Simulation summary

compound	symmetry	functional	compression modulus [GPa]	lab value
ClO4PbRe	Pmn2_1	r2SCAN+rVV10	38	-
YPt7Ge2	I4/mmm	r2SCAN meta-GGA	194	-
Zr6ZnSn	Pm-3	r2SCAN meta-GGA	102	-
Cu2HgSe2SiTe2	C2	r2SCAN+rVV10	62	-
half-Heusler FeNbSb	-	r2SCAN meta-GGA	179	-
C2O6Ti	P2_1/c	r2SCAN meta-GGA	37	-
intermetallic HfNiAu	I4mm	r2SCAN meta-GGA	174	-
F5Fe4O3	Cmcm	r2SCAN+U	147	-
Sr7GeN6	Pbcn	r2SCAN meta-GGA	67	-
Ga2Ge4O11	P-1	r2SCAN+rVV10	53	-
MnPdO4	P21/c	r2SCAN meta-GGA	222	-
Pr2NiTiO6	P21/c	r2SCAN+U	173	-
lead titanium oxide PbTi2O6	P-31m	r2SCAN meta-GGA	184	-
zirconium cobalt silicide Zr3CoSi3	C2/m	r2SCAN meta-GGA	156	-
strontium tin nitride Sr4SnN4	P-1	r2SCAN meta-GGA	74	-
cubic perovskite MnO3Sr	-	r2SCAN meta-GGA	193	MnO3Sr (6-layer polytype, P63/mmc): bulk modulus = 143.7 GPa (powder, synchrotron XRD in diamond anvil cell)
TbMnO3	Pnma	r2SCAN meta-GGA	174	bulk modulus = 188 GPa (orthorhombic distorted perovskite, powder, 298 K, Birch-Murnaghan fit, synchrotron high-pressure XRD)
Ca2BiO2(AsO4)	Cmc21	r2SCAN+rVV10	79	-
scandium iron silicide ScFe3Si2	Pmmn	r2SCAN meta-GGA	140	-
lanthanum scandium sulfide LaScS3	Pnma	r2SCAN meta-GGA	79	-
intermetallic ScNi4In	F-43m	r2SCAN+rVV10	170	-
I6TeTl2	P2_1/c	r2SCAN+rVV10	16	-
copper iron iridium sulfide CuFeIrS4	Imma	r2SCAN meta-GGA	109	-
SbSe6Te2	P-31m	r2SCAN+rVV10	31	-
NdIrGe	Pnma	r2SCAN meta-GGA	124	-
C15 HfW2	Fd-3m	r2SCAN meta-GGA	231	-
B2 FeRh	Pm-3m	r2SCAN meta-GGA	215	-
intermetallic PtAg	P-6m2	r2SCAN meta-GGA	181	-
zinc phosphide ZnP	Pbca	r2SCAN meta-GGA	86	-
o'-O5P2	-	r2SCAN+rVV10	49	O5P2 (amorphous): bulk modulus = 25.3 GPa
zirconium cobalt antimonide Zr5CoSb3	P6_3/mcm	r2SCAN meta-GGA	123	-
intermetallic Zr2ZnAl3	R-3m	r2SCAN+rVV10	123	-